Crystal	Space group	Case	Method	Remark	Atomic volume [Å^3/atom]	measured
CdPb4Se5	I4/mmm	+1% biaxial strain in the (110) plane	GFN1-xTB (tight binding)	-	26	-
SiSe2	P2_1/c, No. 14	-	HSE06	-	27	SiSe2 (Ibam): volume 28.25 Å³/atom (diffraction)
β-tin Si	I4_1/amd, No. 141	-	PBEsol+D3	-	15	Si (Fd-3m): volume 20.02 Å³/atom (298 K, diffraction)
CaPbAg4Ge2S8	P222, No. 16	-	vdW-DF2	doubtful: it relaxed to a cell whose proportions differ from the given one's by over 8%	25	-
Y2O2Te	I4/mmm, No. 139	(110) biaxial strain, ε = +1%	r2SCAN	-	19	-
NiGe	C2/m	+1% biaxial strain in the (001) plane	MACE-MPA-0 (machine-learned potential)	-	14	unstrained NiGe (Pnma): volume 13.40 Å³/atom (diffraction)
Cu2ZnCdGa2S6	P1, No. 1	(001) biaxial strain, ε = +1.2%	HSE06	-	20	-
Sr3MnN3	P63/m	-1% biaxial strain in the (0001) plane	r2SCAN	-	19	-
MnCoHfSi2	I-4m2, No. 119	-	SOGGA	-	13	-
WMo2S2Se4	Cm, No. 8	(001) biaxial strain, ε = -2.4%	rev-vdW-DF2	-	19	-
Ta6W	C2/m, No. 12	(010) biaxial strain, ε = +3%	SevenNet-l3i5 (machine-learned potential)	-	18	-
BaPb2Nb2O8	R3m, No. 160	-	LDA	-	16	-
BaMg2LaFe	P4/mmm, No. 123	-	TM	-	28	-
thortveitite-type Sc2Si2O7	-	-	SevenNet-0 (machine-learned potential)	-	12	volume 11.47 Å³/atom (diffraction)
HfNiSi3	Cmmm, No. 65	-	PET-OMat-S (machine-learned potential)	-	15	-
UCo3	R-3m, No. 166	(0001) biaxial strain, ε = +4.5%	r2SCAN	-	14	-